LaPd2B2C (I4/mmm): theory against experiment

Superconducting temperature: calculated: anisotropic Eliashberg theory in PBEsol 1.3 K; isotropic Eliashberg theory in PBEsol 0.9 K | expt.: 1.8 K (LuNi2B2C type)
Lattice constant a: calculated: r2SCAN meta-GGA 3.959 Å | expt.: 3.95 Å (polycrystal, powder X-ray diffraction)
Lattice constant c: calculated: r2SCAN meta-GGA 10.3 Å | expt.: 10.24 Å (polycrystal, powder X-ray diffraction)
Band gap: calculated: WC 0.00 eV; HSE06 hybrid DFT 0.00 eV; MS-PBEl 0.00 eV; vdW-DF-cx 0.00 eV; GGA-PBEsol 0.00 eV; GGA-PBE 0.00 eV; r2SCAN meta-GGA 0.00 eV; r2SCAN+SOC 0.00 eV; HISS 0.00 eV | expt.: 0 eV (LuNi2B2C type, a metal, no gap)